## gas-phase dissociation SnMe3 → SnMe2 + CH3
PBE0-D3(BJ)//ωB97X-D3(BJ) results
remark: not checked against measurements
energy required to break the bond at T = 0 K: 1.69 eV

## clean Ru(0001), C atom (in C13H17HfO; bonded to 3 H and C; C-C 1.49 Å) of reacted Hf(MeCp)2Me(OMe) (split into C13H17HfO (on Ru) and CH3 (on Ru)), 0.63 nm⁻² coverage
r2SCAN on r2SCAN+rVV10 geometries results
remark: other products may be lower
Bader atomic charge q(C) in the electronic ground state: 0.06 e
Bader charge on core-ionised C, counting the hole's positive charge: -1.13 e
adsorbate Bader electron gain in the core-hole state (overstates charge transfer): 0.54

## the aqueous cleavage of the Si-C bond of Si(OSiH3)2(OH)-CH3 (a cluster model of a low-k organosilicate) by water, 3 further explicit waters, in pure water, associative path
ωB97M-V/SMD//B3LYP-D4 results
remark: this method missed its lab check; the change with temperature is unreliable
maximum Gibbs energy rise from the reactants or any minimum to a later transition state at 80 °C: 217.1 kJ mol⁻¹
per-bond log10 TST rate (rate in s⁻¹) in water alone at T = 80 °C: -19.2
maximum Gibbs energy rise from the reactants or any minimum to a later transition state at 160 °C: 233.3 kJ mol⁻¹
per-bond log10 TST rate (rate in s⁻¹) in water alone at T = 160 °C: -15.2

## interstitial H in amorphous InGaZnO4 of low density (5.53 g/cm³), 168-atom sample no. 1, Fermi level at the conduction band minimum, against ½H2
HISS results
remark: a learned potential made the glass; not checked against measurements
defect formation energy at the lowest-energy site, q = +1: -0.54 eV
formation energy of the charge -1 defect at its most stable site, with only hydrides counted in the -1 state: 0.39 eV

## orthorhombic Hf0.5Zr0.5O2(100) on amorphous SiO2, Zr atom (bonded to 6 O at 2.06 to 2.33 Å; 2.3 Å from the defect's centre; 0.9 Å into the orthorhombic Hf0.5Zr0.5O2 from the interface) at an O vacancy (charge -2; 0.3 Å into the orthorhombic Hf0.5Zr0.5O2 from the interface) in a stack
HSE06 ΔSCF results
remark: atoms' shifts narrowly missed their lab check; one small model of the interface; the alloy is an ordered stand-in
core-level Zr 3d binding-energy shift (relative to the mean line inside the orthorhombic Hf0.5Zr0.5O2 without the defect): -2.01 eV

## substitutional S on Al sites at the Σ3 (112)[1-10] STGB in CsCl-structured NiAl, with 4.98 solute atoms per square nanometre
LAK + Landauer transport results
remark: the same calculation in r2SCAN missed its lab check on pure metals' clean boundaries; the solute changed the boundary's structure; may not be converged
solute-induced increase in specific grain boundary resistance: 0.725 fΩ m²
area-specific resistance: 1.03 fΩ m²
mean electron reflection probability: 51.9 %
conductance per area from the Landauer formula: 0.5030 ×10¹⁵ S/m²

## amorphous HfO2 surface bearing 6.7 OH groups per nm², bis(cyclopentadienyl)dimethylhafnium adsorbed on a full inhibitor layer of aniline (bound by aniline + OH* → C6H6N* + H2O; 4.2 per nm²), surface cell area 1.19 nm², p = 10 Pa
transition-state theory on r2SCAN+rVV10 results
remark: not checked against measurements; one patch of a glass that a learned potential made; with estimated vibrations
common logarithm of the fraction of sites occupied by the intact molecule at equilibrium at 250 °C, disregarding reactions: -8.3

## SiIN(C(CH3)(NCH3))(CH3) adsorbate on Si-terminated NiSi2(111)
rev-vdW-DF2 results
remark: this method missed its lab check
formation energy relative to CH4(g), NH3(g), SiH4(g), HI(g) and H2(g): 1.93 eV

## TiSi2 (Fddd), freestanding 1.7-nm-thick (001)-oriented thin film, 8-atomic-layer slab with an ordered overlayer of 5.1 F atoms per nm² adsorbed on its upper surface, axes chosen so that a < b < c
PBEsol on rescaled r2SCAN geometries results
remark: this method missed its lab check on elements' work functions
mean work function φ (upper and lower surfaces): 4.68 eV

## amorphous Ta2O5, reaction Ta-O + H2O → Ta-OH + H-O of one molecule with one Ta-O bond, at one 2.05 Å bond picked as typical, with the attacked Ta bonded to 6 O, and the leaving O to 3 Ta at angles of 108° and 124° to the bond
r2SCAN+rVV10 results
remark: barely checked against measurements; a learned potential made the glass; other bonds change too; probably about 0.2 eV too low, to judge by coupled cluster on molecules; the search is unsure in glasses with a metal; the attacked bond doesn't fully break; a higher saddle may lie on the way
ΔE‡ (relative to the separated gas molecule and glass): 1.03 eV
E_act with respect to the molecule's most favorable state next to the bond: 0.88 eV

## a shorted capacitor of polar (Pca21) Hf0.5Zr0.5O2 (001) between Ti-ended TiN(111) electrodes, 8 cation planes thick, ordered alloy, rock-salt TiN strained to fit the film, abrupt single-domain model, polarization counted from cubic fluorite
r2SCAN+rVV10 results
remark: not checked against measurements; the film became distorted at an interface
polarization along the film normal for the mid-film structure at zero electric field, with respect to cubic fluorite: 49.5 μC/cm²
D-field in the middle of the film: 48.6 μC/cm²
out-of-plane strain at the film centre with respect to bulk constrained to the same in-plane lattice: 0.2 %
mean bulk cation–anion polar displacement along the out-of-plane direction: 0.29 angstrom

## CsCl-type ScAu
DFT-r2SCAN results
remark: the lattice has imaginary phonons at 295 K in one or more functionals
lattice constant a: 3.384 angstrom
experiment: a = 3.37 Å (diffraction)

## (Zn, Ta) co-doped SrTiO3 perovskite (1 Zn and 2 Ta on Ti sites per 8 f.u.), lowest-energy configuration found, zero stress, space group P1, pseudocubic axes with a ≤ b ≤ c
r2SCAN+rVV10 results
remark: not checked against measurements; its symmetry isn't settled; omits the quantum motion that keeps real SrTiO3 non-polar; includes local shifts around the defects
average polar displacement of Ti along a: 0.001 angstrom
average Ti polar off-centering along b: 0.000 angstrom
polar displacement parallel to c averaged over titanium sites: 0.086 angstrom

## amorphous SiO2 surface bearing 4.1 OH groups per nm², reaction O-H* + Ru(PhEt)(Et-chd) → O-Ru(PhEt)(Et-chd·H)* (Ru(PhEt)(Et-chd) = (1-ethyl-1,4-cyclohexadiene)(ethylbenzene)ruthenium) at a full inhibitor layer of acetic acid (bound by AcOH + OH* → C2H3O2* + H2O; 3.4 per nm²), less one molecule per cell,, surface cell area 1.45 nm², p = 10 Pa
transition-state theory on rev-vdW-DF2//r2SCAN+rVV10 results
remark: not checked against measurements; a spectator ligand has slipped on or left its metal; an unconfirmed saddle; one patch of a glass that a learned potential made; the slab has a lower form; with estimated vibrations
base-10 logarithm of the reverse rate coefficient in s⁻¹ at 250 °C: 7.8

## gaseous SiClBr3, name: tribromochlorosilane
binary-encounter-Bethe (BEB) theory on Hartree-Fock orbitals with an ωB97M-V threshold results
remark: not checked against measurements
Maxwellian electron-impact ionization rate coefficient at Te = 2 eV: 3.1e-16 m³/s
Maxwellian electron-impact ionization rate coefficient at Te = 3 eV: 3.1e-15 m³/s
Maxwellian electron-impact ionization rate coefficient at Te = 5 eV: 2.2e-14 m³/s
Maxwellian electron-impact ionization rate coefficient at Te = 10 eV: 1.2e-13 m³/s

## H2O2(ads) on clean Rh(111), adsorbed as the whole molecule, 1.01 per square nanometre
rev-vdW-DF2 results
remark: the same calculation in r2SCAN+rVV10 missed its lab check; at best metastable, as a reacted form is lower in r2SCAN+rVV10
E_slab+ads − E_slab − E_ads,free: -0.63 eV